Calculated properties

## tetragonal Y3AuZn2 in P4/mmm, tetragonal
MACE-MPA-0 (machine-learned potential) results
formation enthalpy: -0.5 eV atom⁻¹

## Ba2MgS3 in P-3m1
mBEEF results
formation enthalpy: -2.0 eV atom⁻¹

## tetragonal ZnScSe2 in P4/mmm, tetragonal
RPA@r2SCAN results
remark: doubtful: it includes the strain energy of another functional's geometry
formation enthalpy: -1.2 eV atom⁻¹

## Cs2MoOBr5 in I4mm
r²SCAN results
formation enthalpy: -1.7 eV atom⁻¹

## SrN3Cl in P21/m
PBEsol+D3(BJ) results
formation enthalpy: -1.1 eV atom⁻¹

## monoclinic In3GaAlP5 in Cm, monoclinic
LDA results
formation enthalpy: -0.3 eV atom⁻¹

## tetragonal LuZnGa2 in P4/mmm, tetragonal
r²SCAN results
formation enthalpy: -0.5 eV atom⁻¹

## Ba2HgO2Br2 in C2/m
r²SCAN results
formation enthalpy: -2.2 eV atom⁻¹

## famatinite-type Cu3AsSe4
rev-vdW-DF2 results
remark: doubtful: it includes the strain energy of another functional's geometry
formation enthalpy: -0.1 eV atom⁻¹
measured: formation enthalpy = -150 kJ/mol (at 298 K, by electromotive force measurements)

## CsIBr6 in R-3m
PBEsol results
formation enthalpy: -0.7 eV atom⁻¹

## triclinic AlGaP2Te6Se2 in P1, triclinic
PET-OMat-S (machine-learned potential) results
formation enthalpy: -0.1 eV atom⁻¹

## TaRu5Si4 in P4/mmm
BEEF-vdW results
formation enthalpy: -0.6 eV atom⁻¹